DFT results

Calculations on cubic Br6K2Pt in Fm-3m, no. 225 with HSE06 yield a calculated minimum vertical gap between the valence and conduction bands of 1.96 eV. Calculations on rhombohedral FLaO with optB86b-vdW yield a ΔHf of -3.92 eV atom⁻¹. Experimentally, it has a formation enthalpy of -1211 kJ/mol (powder, 298 K, oxide melt drop solution calorimetry). Calculations on AgBe2Te4Tl in I-4, no. 82 with r²SCAN yield an atomic volume of 28.1 Å³ per atom. With r²SCAN+rVV10, we obtain for GeO6Sb2 in P312, no. 149 (NM calculation) a ρ_calc of 6.21 g/cm^3 and an atomisation energy per atom of 4.55 eV atom⁻¹. Calculations on Ga3Mg5 in I4/mcm, no. 140 with r²SCAN yield a width of the energy window where the principal components of Re ε differ in sign of 0.00 eV, a chroma C* of 1, a lightness index L* of 90, an a* of 1, a b* value of 0.00 and a minimum principal-axis plasma energy ħω_p,min of 5.34 eV. With r²SCAN+rVV10, we obtain for Cs2GeSTe2 in C2/m, no. 12 an atomic volume of 39.9 Å³ per atom. With r²SCAN, we obtain for C2FeTb in Amm2, no. 38 an atomic volume of 12.5 Å³ per atom. Calculations on Ca2NaSbTe4 in Cm, no. 8 with r²SCAN yield a ρ_calc of 4.74 g/cm^3, a ΔE vs. competing phases of 29 meV per atom and an atomisation energy per atom of 3.31 eV atom⁻¹. With a learned potential, at 300 K with vibrations, on a structure that the potential relaxed and DFT didn't, we obtain for Ga7Li5Pd4Zn2 in C2/m, no. 12 a finite-temperature volume V at 300 K (MLIP, vibrations included) of 14.31 Å³ per atom. With r²SCAN+rVV10, we obtain for CoHO2 in R3m, no. 160 an atomic volume of 7.6 Å³ per atom. As measured, CoHO2 (P63/mmc) has a volume of 7.77 Å³/atom (diffraction). Calculations on C49 Ge2Hf with r²SCAN yield a ρph(300 K) along the best-conducting direction (r2SCAN) of 19.24 μΩ cm, a maximum-to-minimum directional resistivity ratio from the r²SCAN functional of 3.36, a r2SCAN electron-phonon resistivity at 77 K in the Ziman approximation of 4.01 μΩ cm, a phonon-limited TCR at 300 K of 0.362 % per K, a Drude relaxation time at 300 K (r2SCAN) of 12.4 fs and an intraband plasma energy at the r2SCAN level of 3.91 eV. With r²SCAN, we obtain for HfN2Ti in R-3m, no. 166 an atomic volume of 10.6 Å³ per atom. With r²SCAN, we obtain for beta-Ca3N2 a bulk modulus B0 of 77 GPa. With r²SCAN+rVV10, we obtain for AlAs2Cs in P4_2/mnm, no. 136 a magnetic moment per atom of 0.00 Bohr magnetons per atom. Calculations on In2S2Se2Zn in C2, no. 5 with optB86b-vdW yield a ΔHf of -0.61 eV atom⁻¹. Calculations on AcGa2Tc4 in Cmmm, no. 65 with linear response in PBEsol yield an electron-phonon coupling constant of 0.71. Calculations on F2HfO in R-3m, no. 166 with r²SCAN yield a magnetic moment per atom of 0.00 Bohr magnetons per atom. Calculations on B6Li4O12Ti11 in P321, no. 150 with r²SCAN yield a r2SCAN harmonic volumetric specific heat at 298 K of 3.28 MJ/(m³·K). With r²SCAN, we obtain for CaO3Ti in R3c, no. 161 a highest Γ-point phonon frequency without LO–TO splitting of 831 cm^-1, a phonon frequency ω of the strongest Raman-active mode with 120 < ω < 400 cm⁻¹ of 262 cm^-1, a scattering efficiency S of the strongest band at Raman shifts from 120 to 400 cm⁻¹ of 1356.1 10⁻⁹ per cm and steradian, a combined scattering efficiency of all Raman peaks from 120 to 400 cm⁻¹ (longitudinal optical phonons omitted) of 4335.6 10⁻⁹ per cm and steradian and a fraction of the full spectrum's integrated Raman intensity due to the strongest line from 120 to 400 cm⁻¹ of 23 %. Calculations on CuO8W2Y in P-1, no. 2 with r²SCAN+rVV10 yield a main component Vzz of the copper EFG tensor of -8.44 10²¹ V/m², an asymmetry parameter of the electric field gradient at the copper site of 0.43, a quadrupole resonance frequency ν_NQR of ⁶³Cu of 23.14 MHz and a ⁶³Cu quadrupole coupling constant of 44.91 MHz. With r²SCAN, we obtain for PaPt4Th2 in P-1, no. 2 a Fermi velocity of 2.44 10⁵ m/s. Calculations on LiGa(CN2)2 in C2/m with r²SCAN+D4 yield a magnetic moment per atom of 0.00 Bohr magnetons per atom. Calculations on schafarzikite-type MgO4Sb2 with r²SCAN yield a ΔHf of -1.91 eV atom⁻¹. With DD-RSH-CAM with spin-orbit coupling, we obtain for Ga5Na3S6 in C2/m, no. 12 a calculated E_gap of 3.06 eV. Calculations on Ag2BaSe2 in I4/mmm, no. 139 with r²SCAN+rVV10 yield an average electron effective mass of 0.18 m_e. Calculations on MoNbTe4 in Cm, no. 8 with anisotropic Eliashberg theory in PBEsol yield a superconducting transition temperature from anisotropic Eliashberg theory of 5.7 K. With r²SCAN, we obtain for H6IrNa2Ni in Fm-3m, no. 225 (remark: the magnetic order is undecided) a magnetic moment per atom of 0.00 Bohr magnetons per atom. With r²SCAN+rVV10, we obtain for antiperovskite CInY3 a ⟨σ_abs⟩/V over the 400–700 nm band for a small sphere in H₂O of 11.4 μm² per μm³. Calculations on P4Rh2Sr in I4/mmm, no. 139 with r²SCAN yield an atomic volume of 18.4 Å³ per atom. Calculations on F9RbTi2 in C2/c, no. 15 with r²SCAN yield an atomic volume of 16.0 Å³ per atom. Calculations on Co2NbSi2 in I4/mmm, no. 139 with PBEsol yield a ρ(300 K) of 13.6 μΩ cm. With r²SCAN, of the electrons alone, at long wavelengths, we obtain for thiogallate-type Al2CdS4 an index of refraction (n) of 2.156 and a birefringence magnitude of 0.029.